Formula & Symmetry & Case & Method & Remark & Result & experiment \\
\hline
1T-SnSe2 & P-3m1 & - & CHGNet 0.3.0+D3(BJ) (machine-learned potential) & - & cell volume per atom 24.6 Å³ per atom & volume = 25.74 Å³/atom (diffraction) \\
chromium tantalate (CrTaO$_4$) & I4$_1$md & biaxial ε$_∥$ = +2.4%, (110) plane & PBE+U & - & net magnetic moment μ 0.50 Bohr magnetons per atom & - \\
Ca$_3$Cd$_8$ & Im$\bar{3}$m & - & DFT-LDA & doubtful: it includes the strain energy of another functional's geometry & formation energy -0.25 eV per atom & - \\
L12 TaCo3 & Pm-3m & +1.5% biaxial strain in the (110) plane & EAM (force field) & - & E(ε) − E(0) 6.401 meV/atom; average in-plane stress (tensile positive) 5.492 GPa & - \\